DFT results

formula; symmetry; measured; theory; remark; average volume per atom [Å³/atom]
HfTi₂AlN; Cmcm; -; DFT-r2SCAN; -; 14.8
Y5ScAl4; P4/mmm; -; DFT-r2SCAN; -; 24.6
MgSn₃O₄; I4mm; -; rev-vdW-DF2; -; 17.6
FeCo2Ni2; R3m; -; MEAM (force field); -; 11.2
CuGa₂PSe₂; I4̄m2; -; r2SCAN+D3(BJ)-ATM; -; 21.0
Cu₄PtAg₄; I4/mmm; -; DFT-PBEsol; -; 14.2
CuAg3Zn2Sn2S8; P1; -; DFT-PBEsol; -; 21.6
MnPt₂Al; P4/mmm; -; DFT-r2SCAN; not the ground state; 14.6
rock salt strontium polonide; -; volume 39.23 Å³/atom (diffraction); DFT-PBEsol; -; 38.6
CdGa₄Sb₄S; Cm; -; DFT-PBEsol; -; 27.9
MgZr₃Ti₂; P4/mmm; -; EAM (force field); -; 20.9
NbMnFeAl; F4̄3m; -; SevenNet-0 (machine-learned potential); -; 13.4